First-principles data

In2AlGaO6 (R3) (-2% biaxial strain in the (0001) plane) was studied in HSE06@PBE, where its calculated energy gap equals 3.97 eV. LaRh2As2 (P4/nmm, No. 129) (+1.5% biaxial strain in the (001) plane, other dimensions held) was studied in DFT (LDA), where its calculated energy gap equals 0.00 eV. When unstrained LaRh2As2 (tetragonal CaBe2Ge2-type, P4/nmm) is measured, the band gap is 0 eV (metallic, no gap). SnGeBi2Te5 (R3m, No. 160) was studied in optB88-vdW, where its calculated energy gap equals 0.34 eV. Within DFT-HSE06, YBiAl2O6 (R32, No. 155) is found to have a calculated energy gap of 3.71 eV. rock salt InN (on the lattice of ZrN) was studied in DFT-r2SCAN, where its calculated energy gap equals 0.79 eV. In experiments on unstrained InN (phase not stated), the band gap is 0.7 eV (approximate, revised value). Ag2CdGeSe4 (Fmm2, No. 42) was studied in PBEsol0, where its calculated energy gap equals 1.40 eV. Ba2ZrSnO6 (Fm-3m) was studied in HSE06@PBE, where its calculated energy gap equals 5.57 eV. When BaZr0.5Sn0.5O3 (alloy, Pm-3m) is measured, the band gap is 4.2 eV (UV-vis diffuse reflectance at room temperature). Ti3CN2 (P-3m1, No. 164) (+1.5% biaxial strain in the (11-20) plane) was studied in LAK, where its calculated energy gap equals 0.00 eV. PbSi2C3 (P63mc) was studied in DFT-PBEsol, where its calculated energy gap equals 0.42 eV. Mo2SSe3 (P3m1, No. 156) was studied in DFT (LDA), where its calculated energy gap equals 0.61 eV. Within TASK, ZrPtSi (F-43m, No. 216) (-1.5% biaxial strain in the (001) plane, other dimensions held) is found to have a calculated energy gap of 1.66 eV. zinc blende GaN was studied in DFT-PBE, where its calculated energy gap equals 1.79 eV. Experiment gives it a band gap of 3.3 eV (zincblende, 0 K).